Crystal; Symmetry; Case; Theory; Remark; Result; measured
rock-salt rubidium hydride; -; -; DFT (PBEsol); -; heat of formation -0.19 eV atom⁻¹; formation enthalpy -52.3 kJ/mol, or -0.271 eV/atom (powder, tabulated standard enthalpy of formation)
PdAsP; Cc, monoclinic; Ag-for-Pd substitution (Ag_Pd), 12.5% Ag doping; DFT-LDA; -; "length of lattice vector a 6.882 Å; lattice parameter b 6.025 Å; cell length c 6.018 Å; average nearest-neighbor distance at the 4-coordinate dopant site 2.442 Å; relative change in volume per atom 1.097 %"; -
Sn₂GeSe₆; C2/m, monoclinic; 2D slab, 1 ML; vdW-DF-cx; -; valence band maximum below the vacuum level 5.88 eV; -
Mg₂Zn₅O₇; R3m, rhombohedral; Cu-for-Zn substitution (Cu_Zn) (site 5 of 5), 1-in-15 replacement; vdW-DF-cx; doubtful: it includes the strain energy of another functional's geometry; ΔE_sub 2.84 eV; -
TiSiC₂; P3m1, trigonal; Ta-for-Ti substitution (Ta_Ti) (site 1 of 3), 1-in-9 replacement; DFT (PBEsol); -; "length of lattice vector a 3.188 Å; cell length c 15.88 Å; average nearest-neighbor distance at the 4-coordinate dopant site 2.023 Å; relative change in volume per atom 0.525 %"; -
Sc₃AlIn₂N₆; Pmm2, orthorhombic; -; SevenNet-l3i5 (machine-learned potential); doubtful: the cell and its end members may not have kept one structure; E_mix (ref. ScInN₂ and ScAlN₂, both Pmm2) 46.95 meV/atom; -
bridgmanite (magnesium metasilicate); -; neutral missing Si atom (v_Si), supercell size: 40 atoms, reference: pure elements; MACE-MPA-0 (machine-learned potential); -; defect formation enthalpy ΔH_f 11.95 eV; -
zirconium monogermanide(101̄0); P6₃/mmc, hexagonal; slab thickness = 13.2 Å; DFT (PBE); doubtful; density of states N(E) averaged over approximately E_F ± 0.2 eV 0.284 states/eV per atom; -
wurtzite gallium monophosphide(101̄0); -; slab thickness = 13.3 Å; HSE06@PBE; -; theoretical band gap 2.02 eV; GaP (wurtzite, P63mc): band gap 2.13 eV (nanostructure, 4 K)
wurtzite magnesium selenide(112̄0); -; slab thickness = 4.2 Å; HSE06@PBE; -; theoretical band gap 4.04 eV; bulk MgSe (zincblende, F-43m): band gap 4.0 eV
Cs4SnTe3S; R3m; -; PET-OMAD-S (machine-learned potential); -; "aggregate shear-wave velocity V_S 1.099 km s⁻¹; Debye temperature (elastic) 102.2 K"; -
Sn₃Ge₄Si₂C; Cm, monoclinic; -; DFT (PBE); -; "crystal density 5.037 g/cc; average distance from each atom to its closest neighbor 2.367 Å; length of lattice vector a 13.28 Å; lattice parameter b 4.061 Å; cell length c 9.971 Å; β (conventional cell) 118.7 °"; -
gamma''-iron mononitride(110); -; slab thickness = 9.0 Å; DFT (PBE); -; theoretical band gap 0.00 eV; -
InB₂N₃; P3m1, trigonal; Ge-for-In substitution (Ge_In) (site 2 of 2), 1-in-8 replacement; DFT-LDA; doubtful: it includes the strain energy of another functional's geometry; ΔE_sub -2.21 eV; -
AlCu(100); C2/m, monoclinic; slab thickness = 7.6 Å; r2SCAN+D3(BJ); -; density of states N(E) averaged over approximately E_F ± 0.2 eV 0.415 states/eV per atom; -
β-trisilicon tetranitride; -; -; WC; -; cell volume per atom 10.6 A^3/atom; volume 10.42 Å³/atom (diffraction)
ordered GaP₀.₂₅As₀.₅Sb₀.₂₅; Pmm2, orthorhombic; neutral antisite As on the Sb sublattice (As_Sb), 32 atoms/cell; HSE06@PBE; -; "theoretical maximum bandgap in the neighbourhood of the Fermi energy 0.973 eV; theoretical energy gap between occupied and unoccupied states 0.973 eV"; -
MnCoPd₂(110); Pmmm, orthorhombic; slab thickness = 8.9 Å; DFT (PBE); -; surface formation energy 1.46 J m⁻²; -
monoclinic zinc tungsten oxide(001); -; slab thickness = 7.5 Å; DFT (PBEsol); -; theoretical lowest direct band-gap energy E_dir 2.752 eV; -
MoReS₄; Pm, monoclinic; -; PBE+D3(BJ); -; density of states N(E) averaged over approximately E_F ± 0.2 eV 0.464 states/eV per atom; -
spinel MgRh₂O₄; -; -; HSE06 hybrid DFT; -; theoretical band gap 3.16 eV; -
Mg2SiGeO6; Cm; -; DFT (PBE); doubtful; hole effective mass m_h* harmonically averaged over directions 2.391 m0; -
HfNbC2; Pmmm; Zr substituting for Hf, under +0.8% of biaxial strain in the (100) plane ({110} on the underlying cubic axes), 1 in 8; r2SCAN meta-GGA; doubtful: it includes the strain energy of another functional's geometry; ΔE_sub 0.24 eV; -
orthorhombic PtSi; Pnma; (100) surface, 8.4 Å film; rev-vdW-DF2; -; density of states N(E) averaged over approximately E_F ± 0.2 eV 0.319 states/eV per atom; -